DFT results

HSE06 gives CaZrO3 (calcium zirconate) in #161 a calculated energy band gap of 6.1 eV.
r2SCANh predicts that Cu7MnCr8O32 in #2 has a calculated energy band gap of 1.2 eV.
r2SCAN+rVV10 predicts that Nb2Pd in Fmmm has a calculated energy band gap of 0.0 eV.
evGW0 gives Ca2SnO4 (calcium orthostannate) in #55 a calculated energy band gap of 5.4 eV. Experimentally, it has a band gap of 5.05 eV.
G0W0 with spin-orbit coupling predicts that Zn5Se4S in #82 has a calculated energy band gap of 2.8 eV. Experiment gives ZnS0.2Se0.8 (P63mc) a band gap of 2.84 eV (nanostructure, UV-vis absorption edge).
r²SCAN predicts that LaCu3Zn2 in #63 has a calculated energy band gap of 0.0 eV.
HSE06 predicts that Ge2Te3 in #147 has a calculated energy band gap of 2.0 eV.
an optimally tuned hybrid gives Ca4Al2Si2O11 in #5 a calculated energy band gap of 8.0 eV.
r²SCAN gives WMn16Rh15Si16 in #8 a calculated energy band gap of 0.0 eV.
HSE06 predicts that Sc11Ta3O24 in #1 has a calculated energy band gap of 5.5 eV.
G0W0 with spin-orbit coupling predicts that Ge5TeSe4 in #8 has a calculated energy band gap of 0.6 eV.
HSE06 predicts that LiCaBi in Pnma has a calculated energy band gap of 1.1 eV.
r2SCANh gives Be16GeSi15As32 in #82 a calculated energy band gap of 1.8 eV.
HSE06 predicts that HgSnSe in #12 has a calculated energy band gap of 0.0 eV.
r2SCAN+rVV10 predicts that CuP10 in #2 has a calculated energy band gap of 1.1 eV.
HSE06 predicts that PrInTe2 in #166 (remark: 4f levels left out) has a calculated energy band gap of 0.2 eV.